compound  symmetry  system  expt.  method  result
InGa3O6  R3  -  In0.5Ga1.5O3 (alloy, monoclinic beta-Ga2O3 type (dominant), C2/m): band gap 4.55 eV (film)  DFT (LDA)  calculated direct gap Eg,dir 2.200 eV
Ru₂PtNi intermetallic  P2/m  at 6 gigapascals  -  DFT-PBE  cell volume per atom 13.3 Å3/atom
lead cadmium telluride Pb₅CdTe₆  C2/m  -  -  HSEsol  calculated direct gap Eg,dir 1.332 eV
Sr₃BPO₃  P6₃/mmc  fixed Ba₃BPO₃ cell  -  DFT-PBEsol  calculated Eg 1.61 eV